Computed values

Crystal	Space group	Case	Method	Remark	Volume [Å³/atom]	experiment
CuGaSi<sub>2</sub>O<sub>6</sub>	R3	-2% biaxial strain in the (0001) plane	DFT-LDA	-	8.5	-
Li<sub>3</sub>AgI<sub>4</sub>	Amm2	-	r2SCAN meta-GGA	-	33.6	-
CuAu-ordered CuInS2	P-4m2	-1% uniaxial strain along [110]	HSE06 hybrid DFT	-	21.4	unstrained CuInS2 (I-42d): volume = 21.04 Å³/atom (diffraction)
Sr2CoB2O6	C2/m	-	DFT (PBEsol)	-	11.2	-
MgNi<sub>2</sub>O<sub>3</sub>	Immm	-	HSE06 hybrid DFT	not the ground state	9.2	-
CuScTe2	I-42d	-	SevenNet-l3i5 (machine-learned potential)	-	31.0	-
Ta3Ni	Pm-3n	-	LAK	-	17.0	-
W<sub>3</sub>Si<sub>2</sub>	P4/mbm	-2% biaxial strain in the (001) plane	HSE06 hybrid DFT	-	14.0	-
C5H12O4	I-4	at 6 GPa	HSE06+D3	-	6.2	C5H12O4 (I-4) at ambient pressure: volume = 7.49 Å³/atom (15 K, diffraction)
Co<sub>5</sub>Al<sub>4</sub>Ge	P4/mmm	-	DFT (PBEsol)	-	11.4	-
BaHTeI	P6<sub>3</sub>mc	-	DFT-LDA	doubtful: it relaxed to a cell whose proportions differ from the given one's by over 8%	32.7	-
VRh	P4/mmm	at 6 GPa	AM05	-	12.8	VRh (P4/mmm) at ambient pressure: volume = 13.58 Å³/atom (diffraction)
InGa<sub>4</sub>PAs<sub>4</sub>	R3m	at 6 GPa	DFT (PBEsol)	-	21.5	-
C4H6N4O3S2	P-1	at 3 GPa	r2SCAN+D3(BJ)-ATM	-	9.3	C4H6N4O3S2 (P-1) at ambient pressure: volume = 10.81 Å³/atom (100 K, diffraction)
ZnPb<sub>2</sub>Sn<sub>2</sub>Te<sub>5</sub>	R3m	-	vdW-DF-C09	-	31.1	-
Mg<sub>2</sub>CdHg<sub>3</sub>O<sub>6</sub>	C2/m	-	DFT (PBEsol)	-	14.2	-